1. La7RuCl12 [R-3]: HSE06 max. abs. magnetic moment per Ru atom (within atomic spheres) 0.26 μB, max. abs. magnetic moment per La atom (within atomic spheres) 0.10 μB
2. monoclinic C₁₆H₁₈ [No. 15]: HSE06 computed electronic band gap 4.78 eV
3. Ba3Pt2Sn3 [Cmcm]: r2SCAN atomic volume 30.8 Å3/atom
4. tetragonal Co₄Rh₅ [No. 139]: r2SCAN reflectivity (450 nm) 68 %, reflectivity (550 nm) 71 %, reflectivity (633 nm) 74 %, reflectivity (650 nm) 74 %
5. cubic Li₁₂Mg₃Si₄ [No. 220]: r2SCAN real part ε1 of the complex permittivity for 633 nm light 13, absorptive part ε2 of the complex permittivity for 633 nm light 24
6. Cs2ZrO3 [Cmcm]: GW (G0W0 from r2SCAN) computed lowest direct bandgap 6.19 eV, Z factor at the valence band edge 0.76, quasiparticle residue at the bottom of the conduction band 0.85, computed SOC-corrected band gap 6.15 eV, computed minimum direct band gap with spin-orbit coupling 6.18 eV
7. monoclinic CuTaS₃ [No. 11]: r2SCAN r²SCAN energy gap without spin-orbit interaction 0.34 eV [measured: CuTaS3 (Pnma): band gap 1.24 eV (photoluminescence)]
8. monoclinic K₂TeClF₅ [No. 14]: r2SCAN conduction-band effective mass 2.50 m_e